{"formula": "Mg2ZnS2Se", "sg": "Cmc21, No. 36", "case": "Ga atom occupying a Zn lattice site (Ga_Zn), 1 in 8", "xc": "HISS", "computed widest DOS gap near the Fermi level E_F [eV]": 3.000, "computed E_LUMO − E_HOMO [eV]": 0.705, "net spin magnetic moment per cell [μ_B]": 1, "largest local spin magnetic moment μ_spin [μ_B]": 0.281}
{"formula": "In2Al3P3As2", "sg": "Imm2, No. 44", "case": "Sn atom occupying an Al lattice site (Sn_Al) (site 2 of 3), 1 in 15", "xc": "HSE06 hybrid DFT", "computed widest DOS gap near the Fermi level E_F [eV]": 1.796, "computed E_LUMO − E_HOMO [eV]": 0.000}
{"formula": "PrC3O6H3", "sg": "R3m, No. 160", "xc": "HSE06 hybrid DFT", "remark": "doubtful", "computed widest DOS gap near the Fermi level E_F [eV]": 5.099}
{"formula": "BaLaNiRuO6", "sg": "I-4, No. 82", "case": "Cr atom occupying a Ru lattice site (Cr_Ru), 1 in 4", "xc": "HSE06 hybrid DFT", "remark": "doubtful", "computed widest DOS gap near the Fermi level E_F [eV]": 1.877}
{"formula": "Ga2AlNP2", "sg": "Cm, No. 8", "xc": "HSE06 hybrid DFT", "computed widest DOS gap near the Fermi level E_F [eV]": 0.684, "computed E_LUMO − E_HOMO [eV]": 0.684}
{"formula": "thallium aluminum iodide (TlAlI4)", "sg": "P21/c, No. 14", "case": "neutral I vacancy (V_I) (site 2 of 4), 24-atom cell", "xc": "GGA-PBEsol", "remark": "doubtful", "computed widest DOS gap near the Fermi level E_F [eV]": 1.298}
{"formula": "scheelite lutetium vanadate", "case": "Au atom occupying a vanadium lattice site (Au_V), 25% Au", "xc": "DD-r2SCANH", "computed widest DOS gap near the Fermi level E_F [eV]": 3.266, "computed E_LUMO − E_HOMO [eV]": 3.266, "experimental value": "undoped LuVO4 (I41/amd): band gap = 3.79 eV (normal-incidence reflectance maximum)"}
{"formula": "indium telluride (In7Te10)", "sg": "R32, No. 155", "case": "Al atom occupying a Te lattice site (Al_Te) (site 3 of 5), 1 in 20", "xc": "GGA-PBEsol", "remark": "doubtful", "computed widest DOS gap near the Fermi level E_F [eV]": 0.228}